DFT results

Q: What does HSE06@PBE give for MgO (magnesium oxide)?
A: The calculated band gap is 6.24 eV.
Measurements on MgO (Fm-3m) find a band gap of 7.8 eV.

Task: estimate the PBEsol+U result for ordered GdGa$_{0.5}$Al$_{0.5}$O$_3$ (R-3).
Answer: electron band mass 0.48 m_e